Calculated properties

compound, symmetry, system, method, remark, result, measured
tantalum nitride TaN, No. 189, -, DFT (r2SCAN), -, density of states within about 0.2 eV of the Fermi energy 0.085 states/eV per atom; Hill-averaged shear modulus GH 198.0 GPa; polycrystalline Young's modulus (Hill) 494.2 GPa; elastic stiffness constant C11 563.6 GPa; elastic stiffness constant C12 218.2 GPa; elastic stiffness constant C13 171.2 GPa, "Young's modulus = 575.65 GPa (ε, 293 K)"
magnesium zinc indium nitride Mg3Zn3In4N8, No. 5, -, PET-OMat-S (machine-learned potential), -, B0 64 GPa, -
Mn4Sn2O9F2, No. 12, -, PBE+U, -, ΔHf -1.81 eV per atom, -
rock-salt NaBr, -, biaxially strained by +4.5% in the (001) plane, PET-OMat-S (machine-learned potential), -, V/N 29.4 Å³ per atom, unstrained NaBr (Fm-3m): volume = 26.64 Å³/atom (diffraction)
Mg4CBr4, I4/mmm, at 1.5 GPa, DFT-PBE, -, V/N 19.7 Å³ per atom, -
PtNi5Ge2Si4, No. 6, "biaxially strained by +3% in the (010) plane, cell otherwise fixed", DFT-PBEsol, doubtful, energy difference ΔE with respect to the unstrained lattice 25.48 meV atom⁻¹, -
rubidium platinum sulfide Rb2PtS2, No. 71, "under uniaxial strain of -3.6% in the [100] direction, other dimensions fixed", HSE06@PBE, -, calculated Eg^dir 3.061 eV, -
titanium tin sulfide TiSn3S8, No. 6, biaxially strained by +0.8% in the (001) plane, PBE+D3(BJ), -, maximum first-shell bond length around tin 2.668 Å; strain component in the direction normal to (001) -0.678 %, -
barium calcium tungsten oxide BaCaW2O8, No. 82, -, DFT-PBEsol, -, density ρ 6.284 g/cm3; avg. NN distance rNN 1.929 Å; unit-cell edge length a 5.462 Å; unit-cell parameter c 11.92 Å; ⟨d⟩ from the Ca site to its 8 NNs 2.537 Å, -
Ag2BeSiO4, No. 7, -, MACE-MPA-0 (machine-learned potential), -, lowest zone-center optical phonon frequency (negative if imaginary) 51.84 cm⁻¹, -
rutile HfO2, No. 136, +3% strain applied along the [110] axis, GW (G0W0@LDA), -, calculated Eg^dir 5.761 eV, unstrained HfO2 (phase not stated): smallest direct gap = 5.9 eV
magnesium scandium lead oxide MgSc2PbO6, No. 44, -, DFT-PBEsol, -, V/N 12.1 Å³ per atom, -
niobium oxide Nb2O5, No. 59, -, MACE-MPA-0+D3(BJ) (machine-learned potential), -, V/N 14.5 Å³ per atom, Nb2O5 (C2/c): volume = 11.91 Å³/atom (diffraction)
Er4EuZn15 intermetallic, No. 166, -, PBE+U, -, V/N 19.4 Å³ per atom, -
barium rhodium iron oxide BaRhFeO4, No. 59, -, PBE+U, -, maximum site-projected spin moment 4.260 μ_B, -
Pt2NiZn, C2/m, -, DFT (LDA), -, isotropic aggregate VS 2.371 km s⁻¹; elastic Debye temperature θD 335.6 K, -